Simulation summary

PbNi2O3 in Cmmm, at 2 GPa
functional: LDA
remark: doubtful
volume: 12.5 Å³/atom

Li2LuBiS4 in C2/m
functional: GGA-PBEsol
energy of formation: -1.32 eV/atom

AuAl2 in P-3m1
functional: AM05
remark: doubtful
mean Fermi velocity: 10.04 10⁵ m/s

AuAgZn6 in R-3m, pressurized to 5 GPa
functional: GGA-PBEsol
volume: 13.8 Å³/atom

GeSb in Fm-3m, +2% biaxial strain in the (001) plane
functional: GGA-PBE
density: 6.318 g/cm³
mean distance to the nearest neighbour: 2.898 Å
shortest distance from Ge to its first shell of neighbours: 2.898 Å
longest distance from Ge to its first shell of neighbours: 2.969 Å
strain normal to the (001) plane: -0.418 %

Mg5Zn2O7 in R-3m
functional: optB88-vdW
hole mass (harmonic mean over directions): 1.136 m_e

Ni3GeSi2 in P21/m, +2% biaxial strain in the (001) plane
functional: GGA-PBEsol
density of states within about 0.4 eV of the Fermi level: 0.309 states/eV per atom
energy relative to the unstrained cell: 6.784 meV/atom
mean in-plane stress, positive in tension: 4.244 GPa

BaSrHfSnO6 in Pmmm, under uniaxial strain of -1.6% in the [010] direction
functional: r²SCAN
lattice constant a: 4.146 Å
lattice constant b: 5.718 Å
lattice constant c: 5.856 Å
density: 7.393 g/cm³
mean distance to the nearest neighbour: 2.211 Å
shortest distance from O to its first shell of neighbours: 2.038 Å

B2 NiAl, pressurized to 4.5 GPa
functional: LDA
volume: 11.1 Å³/atom
observed: NiAl (Pm-3m) at ambient pressure: volume = 11.96 Å³/atom (diffraction)

LiHTaNbO6 in R3
functional: LDA
computed smallest direct gap: 3.570 eV

In7BP6As2 in Pm
functional: GGA-PBE
energy of formation: -0.15 eV/atom

BaSrRu2O6 in Fm-3m
functional: GGA-PBE
density of states within about 0.2 eV of the Fermi level: 0.508 states/eV per atom
spin polarisation near the Fermi level: 4.15 %
largest spin moment on one atom: 1.205 μB